DFT results

* monoclinic ordered Bi₂Se₀.₅Te₂.₅ (Cm, No. 8), under an applied pressure of 4 GPa: r2SCAN+D3(BJ) volume 30.0 Å³/atom
* YSc2In3N6 (Cm): PET-OMat-S (machine-learned potential) lowest optical phonon at the zone centre (negative if imaginary) 98.21 cm⁻¹
* monoclinic MnCoGeSi (P2₁, No. 4): DFT (PBEsol) (remark: doubtful) lattice constant b 4.510 Å, shortest distance from Mn to its first shell of neighbours 2.313 Å, longest distance from Mn to its first shell of neighbours 2.854 Å
* KAlMo2O8 (P-3m1), at 1.5 GPa: DFT (PBEsol) (remark: without LO-TO splitting) highest zone-center phonon frequency 1008 cm-1; vs measured: KAlMo2O8 (P-3m1) at ambient pressure: highest zone-centre phonon = 1003 cm⁻¹ (powder, 295 K, Raman spectroscopy)
* monoclinic Ni₂InSb (P2₁, No. 4): MACE-MPA-0 (machine-learned potential) formation energy -0.04 eV/atom
* tetragonal ordered Hf₀.₅Zr₀.₅C (P4/mmm, No. 123): DFT (PBEsol) bulk modulus 245 GPa
* monoclinic TiNb₇N₈ (P2/m, No. 10): DFT-LDA volume 10.3 Å³/atom
* MgHg3Ge2Se8 (C2), +0.8% biaxial strain in the (001) plane: DFT (PBE) hole mass (harmonic mean over directions) 0.241 m_e, energy relative to the unstrained cell 0.594 meV/atom, mean in-plane stress, positive in tension 0.479 GPa